Calculated properties

## AgBaTeF (space group P4/nmm, #129), manganese on the silver site (Mn$_{Ag}$), 1 out of 8
DD-RSH-CAM results
remark: doubtful: the moment doesn't fit the electron count, so bands are partly filled on this k-mesh
theoretical widest gap near the Fermi level: 2.532 eV
theoretical gap between filled and empty levels: 0.000 eV
net spin moment of the cell: 4.25 μB
largest spin moment on one atom: 4.607 μB

## CdBaS$_2$ (space group Pnma, #62)
PBEsol results
volume: 25.7 Å³/atom
experimental value: volume = 26.38 Å³/atom (diffraction)

## α-TeO$_2$
PBEsol+D3(BJ) results
theoretical widest gap near the Fermi level: 2.939 eV
theoretical gap between filled and empty levels: 2.939 eV
experimental value: band gap = 3.58 eV (powder, 295 K, diffuse reflectance)

## Cu$_3$Ni (space group I4/mmm, #139), neutral interstitial hydrogen (H$_{i}$), periodic cell with 32 atoms
vdW-DF2 results
density of states within about 0.4 eV of the Fermi level: 0.482 states/eV per atom

## Zn$_8$Ta (space group I4/mmm, #139), (100) facet, film thickness 16.3 Å
HSE06 results
work function: 4.20 eV

## Au$_2$RhNb$_2$ (space group Immm, #71)
HISS+SOC results
density of states within about 0.2 eV of the Fermi level: 0.531 states/eV per atom

## ordered Cd$_{0.6}$Zn$_{0.2}$Hg$_{0.2}$Se$_{0.2}$Te$_{0.8}$ (space group Pm, #6)
PBEsol results
density: 6.258 g/cm³
mean distance to the nearest neighbour: 2.695 Å
lattice constant a: 7.746 Å
lattice constant b: 4.479 Å
lattice constant c: 18.43 Å
β of the conventional cell: 98.12 °

## Al$_{12}$W (space group Im$\bar{3}$, #204), germanium on the tungsten site (Ge$_{W}$), 1 out of 4
MACE-MPA-0 (machine-learned potential) results
substitution energy: 2.12 eV

## CsCl-type AlFe
PBEsol results
density of states within about 0.4 eV of the Fermi level: 1.161 states/eV per atom
spin polarisation near the Fermi level: -58.73 %
largest spin moment on one atom: 0.725 μB
experimental value: ordered moment = 0 μB (for Fe)

## ordered InP$_{0.5}$Sb$_{0.5}$ (space group Cm, #8), (010) facet, film thickness 4.4 Å
r2SCAN results
surface energy: 0.43 J/m2

## ordered LiBr$_{0.5}$I$_{0.5}$ (space group Cm, #8)
r2SCAN+D3(BJ)-ATM results
remark: doubtful: it includes the strain energy of another functional's geometry
energy of formation: -1.72 eV/atom

## Cs4IrO4 (space group C2/m), (010) surface, 13.3 Å film
HSEsol results
largest spin moment on one atom: 1.708 μB

## Fe$_2$RuZr$_3$ (space group P4/mmm, #123), (101) facet, film thickness 6.0 Å
PBEsol results
mean distance to the nearest neighbour: 2.555 Å
distance between the film's outermost nuclei: 4.644 Å
shortest distance between two atoms: 2.500 Å

## red lead (Pb$_3$O$_4$), niobium on the lead site (Nb$_{Pb}$) (6-fold site), 1 out of 12
r2SCAN results
remark: doubtful
net spin moment of the cell: 0.500 μB
largest spin moment on one atom: 0.091 μB

## VTiO$_4$ (space group C2/m, #12), (001) facet, film thickness 18.5 Å
r2SCAN results
electron affinity: 5.85 eV

## ZrFe6Ge6 (space group P6/mmm), (10-11) surface, 11.3 Å film
r2SCAN results
remark: not the ground state
density of states within about 0.2 eV of the Fermi level: 0.528 states/eV per atom
spin polarisation near the Fermi level: -19.05 %
largest spin moment on one atom: 2.872 μB

## Ga$_2$InN$_2$As (space group P3m1, #156), neutral gallium vacancy defect (Vac$_{Ga}$) (next to 1 N), periodic cell with 24 atoms
SCAN results
density of states within about 0.4 eV of the Fermi level: 0.173 states/eV per atom

## Cd$_3$Mg$_3$Se$_2$Te$_4$ (space group P3m1, #156), zinc on the magnesium site (Zn$_{Mg}$) (site 2 of 3), 1 out of 9
HSE06 results
remark: doubtful: it includes the strain energy of another functional's geometry
substitution energy: 0.93 eV

## ZrSSe (space group Pnma), (010) surface, 3.8 Å film
TASK results
electron affinity: 4.09 eV

## AgAuPdSn (space group P3m1), (11-20) surface, 4.6 Å film
TM results
work function: 4.63 eV

## ZnIrSr$_2$ (space group R3m, #160), zirconium on the strontium site (Zr$_{Sr}$) (site 1 of 2), 1 out of 14
r2SCAN results
substitution energy: 0.41 eV

## AlAgBaGe$_2$ (space group I$\bar{4}$m2, #119), neutral germanium antisite on the aluminum site (Ge$_{Al}$), periodic cell with 25 atoms
MGGAC results
density of states within about 0.4 eV of the Fermi level: 0.266 states/eV per atom

## Sr2SnO4 (space group P42/ncm), V substituting for Sn, 1 in 4
r2SCAN results
lattice constant a: 5.709 Å
lattice constant c: 12.46 Å
mean distance from the doped site to its 6 nearest neighbours: 1.952 Å
change in volume per atom: -2.523 %

## BaAlSiH (space group P3m1)
HLE17 results
onset of strong absorption (10 per μm): 1.854 eV
reflectance at 589 nm: 40.99 %
refractive index at 589 nm: 4.357
extinction coefficient at 589 nm: 0.914
refractive index at 193 nm: 0.932
extinction coefficient at 193 nm: 1.700

## ZrNi2Al5 (space group I4/mmm), Hf substituting for Zr, 1 in 5
optB86b-vdW results
density of states within about 0.4 eV of the Fermi level: 0.312 states/eV per atom

## ordered Rb$_2$Al$_{2.5}$In$_{0.5}$ (space group Imm2, #44)
r2SCAN results
volume: 33.2 Å³/atom

## WPt5Cu4 (space group P4/mmm), (110) surface, 5.9 Å film
HISS results
theoretical band gap: 0.00 eV

## InRh$_4$Mg$_5$ (space group P4/mmm, #123), (110) facet, film thickness 4.4 Å
HSE06 results
work function: 3.92 eV

## La$_5$GeSe$_4$ (space group I4/m, #87), neutral germanium antisite on the selenium site (Ge$_{Se}$), 30-atom supercell, referenced to the pure elements
SevenNet-l3i5 (machine-learned potential) results
defect formation energy: 2.05 eV

## AlCdSbSe (space group R3m, #160), (11$\bar{2}$0) facet, film thickness 19.5 Å
HSE06 results
theoretical smallest direct gap: 1.578 eV

## Ti2Ta (space group P21/m), Nb substituting for Ti (site 1 of 8), 1 in 32
r2SCAN+SOC results
remark: doubtful: it includes the strain energy of another functional's geometry
substitution energy: -0.03 eV

## Pt$_2$La$_3$Ge$_2$ (space group Immm, #71)
r2SCAN results
lattice constant a: 4.339 Å
lattice constant b: 4.402 Å
lattice constant c: 18.65 Å
density: 8.874 g/cm³
mean distance to the nearest neighbour: 2.802 Å
mean distance from Pt to its 5 nearest neighbours: 2.749 Å